Crystal & Symmetry & Case & Functional & Result & measured \\
\hline
iron platinum (FePt) & R$\bar{3}$m, No. 166 & - & DFT-r2SCAN & formation energy per atom -0.19 eV per atom & FePt (P4/mmm): formation enthalpy = -46 kJ/mol (high-temperature direct synthesis calorimetry) \\
CuS$_{2}$C$_{2}$O$_{6}$F$_{6}$ & P$\bar{1}$, No. 2 & uniaxial [010] strain of -0.5% & HLE16 & maximum atom-resolved spin moment 0.565 μ_B & - \\